First-principles data

GaCuTi4N2 (P-6m2) by LDA → volume 12.1 Å³ per atom
AlAuPdMg2 (C2/c) by HSE06 → density of states within about 0.4 eV of the Fermi level 0.295 states/eV per atom, highest zone-centre vibration of the computed cell 373.3 cm⁻¹
SrCaO2 (P4/mmm) by vdW-DF-cx → volume 15.5 Å³ per atom
NiZn5O6 (C2/m), shear strain of +3% between the [100] and [010] directions by PBEsol+DMFT → largest lasting moment of a d shell in the paramagnet 1.887 μB, largest instantaneous moment of a d shell 1.915 μB
AuSr2O2Br (R-3m) by PBEsol → elastic constant C33 84.09 GPa, elastic constant C44 14.00 GPa, Poisson's ratio (Hill average) 0.348, longitudinal speed of sound in a polycrystal 3.584 km/s, transverse speed of sound in a polycrystal 1.731 km/s, elastic Debye temperature 204.9 K
Al2Ga3InP6 (Pmm2) by LDA (remark: doubtful) → mean electron effective mass 0.30 electron masses
TeBiBr (P3m1) by r²SCAN+D3(BJ) (remark: without LO-TO splitting) → highest zone-center phonon frequency 162 cm⁻¹ [measured: highest zone-centre phonon = 152 cm⁻¹ (ambient-pressure layered phase, BiTeI type, single crystal, 300 K, Raman spectroscopy)]
Hf2ScN (Cmmm) by r²SCAN → resistivity at 300 K 28.5 μΩ cm
ordered PbSn2Te0.5Se2.5 (C2) by r²SCAN (remark: doubtful: the cells may differ in a second way, such as a distortion that only some of them made, so their differences needn't come from the stated change) → volume 29.3 Å³ per atom
Ag3PdNi (P2/m) by PBEsol → lowest optical phonon at the zone centre (negative if imaginary) 32.71 cm⁻¹
AlZn3Mg2 (R-3m), +1.6% (0001) biaxial strain, out-of-plane dimension fixed by HSE06 (remark: without LO-TO splitting) → highest zone-center phonon frequency 320 cm⁻¹
ordered Zn0.5Cd0.5At2 (P222_1) by optB88-vdW → computed band gap 1.43 eV
ZnNiCa (Imma) by HSE06 (remark: doubtful: it includes the strain energy of another functional's geometry) → formation energy -0.15 eV per atom
Ca4AsSe2Cl (I4/mmm) by PET-MAD-S 1.6 (machine-learned potential) → formation energy -2.13 eV per atom
GaCsTe2 (C2/c), with the lattice vectors of CsGaSe2 by DD-r²SCANH → computed band gap 2.28 eV
Na2HfTeO6 (R-3) by HSE06 → lowest optical phonon at the zone centre (negative if imaginary) 80.96 cm⁻¹
BaHN (I4mm) by r²SCAN+D3(BJ) → lowest optical phonon at the zone centre (negative if imaginary) 170.9 cm⁻¹, mean electronic relative permittivity 4.540, long-wavelength refractive index (mean over directions) 2.131, birefringence (extraordinary less ordinary index) -0.089
HfZn6O8 (Fm-3m) by r²SCAN → volume 10.7 Å³ per atom
Hf2BiNaO6 (Imm2) by PBEsol (remark: without LO-TO splitting) → highest zone-center phonon frequency 785 cm⁻¹
akimotoite (magnesium metasilicate), shear strain of +4.5% between the [11-20] and [0001] directions by PBEsol (remark: without LO-TO splitting) → highest zone-center phonon frequency 797 cm⁻¹ [measured: unstrained MgSiO3 (R-3): highest zone-centre phonon = 802 cm⁻¹ (powder, 293 K, Raman spectroscopy)]
α-GeTe (R3m), -0.5% uniaxial strain along [1-100] by HLE17 → computed smallest direct gap 1.164 eV
PbO2 (C2/m), at 12 GPa by AM05 → density of states within about 0.2 eV of the Fermi level 0.196 states/eV per atom
AgPtMg2 (P4/mmm) by SevenNet-l3i5 (machine-learned potential) → shear modulus (Hill average) 17.79 GPa, Young's modulus (Hill average) 50.26 GPa, elastic constant C11 136.7 GPa, elastic constant C12 70.36 GPa, elastic constant C13 86.36 GPa, elastic constant C33 107.7 GPa
strontium gallate (P2_1/m), with the lattice vectors of SrIn2O4 by HSE06 → computed smallest direct gap 3.701 eV